orthorhombic CsPbBr3 in Pnma
functional: r2SCAN+rVV10+SOC
calculated E_g^dir: 2.835 eV

cesium lithium aluminum chloride Cs₂LiAlCl₆ in P-3m1, trigonal
functional: HSEsol
calculated E_g^dir: 6.054 eV

beta-Ge₃N₄ in P6₃/m, hexagonal, under 10 GPa pressure
functional: optB88-vdW
calculated E_g^dir: 2.434 eV

Ca2HgZnS4 in R3m
functional: hybrid DFT (HSE06)
calculated E_g^dir: 1.938 eV

Ga4Se3S5 in P1, +2.4% biaxial strain in the (001) plane
functional: DD-RSH-CAM
calculated E_g^dir: 2.208 eV

Mg2SiO4 in P-3m1, +1% biaxial strain in the (0001) plane
functional: AM05
calculated E_g^dir: 4.807 eV
lab value: unstrained Mg2SiO4 (forsterite, Pnma): band gap = 7.8 eV

LuInNb2O8 in Cm
functional: LC-ωPBE
calculated E_g^dir: 11.04 eV

potassium rubidium platinum hydride KRb₃Pt₂H₄ in P-4m2, tetragonal, uniaxially strained by -1.6% along [100]
functional: hybrid DFT (HSE06)
calculated E_g^dir: 2.852 eV

Al2ZnGeO6 in R3
functional: HISS+SOC
calculated E_g^dir: 7.033 eV

CaO₆SiTe in P312, trigonal
functional: hybrid DFT (HSE06)
calculated E_g^dir: 5.703 eV

HfZr2C3 in P3m1, -1.6% biaxial strain in the (0001) plane
functional: AM05
calculated E_g^dir: 0.392 eV

CsH2I in Pmmn, +2.4% biaxial strain in the (001) plane, other dimensions held
functional: GW (G₀W₀@LDA)
calculated E_g^dir: 6.548 eV

GeLi₂Se₄Th in P2/m, monoclinic, in the unit cell of Li₂ThSnSe₄
functional: TPSSh
calculated E_g^dir: 2.265 eV

intermetallic LiZrPtGa in F-43m, cubic
functional: hybrid DFT (HSE06)
calculated E_g^dir: 2.374 eV

TiPdGe in F-43m, +1.5% biaxial strain in the (110) plane
functional: hybrid DFT (HSE06)
calculated E_g^dir: 1.806 eV
energy relative to the unstrained structure: 6.128 meV per atom
mean in-plane stress (negative in compression): 3.617 GPa

wurtzite CdTe, +1.5% shear, axes [11-20] and [1-100]
functional: hybrid DFT (HSE06)
calculated E_g^dir: 1.511 eV
energy relative to the unstrained structure: 0.346 meV per atom
stress in shear: 0.208 GPa
lab value: CdTe (P63mc): band gap = 1.47 eV (film, UV-Vis absorption)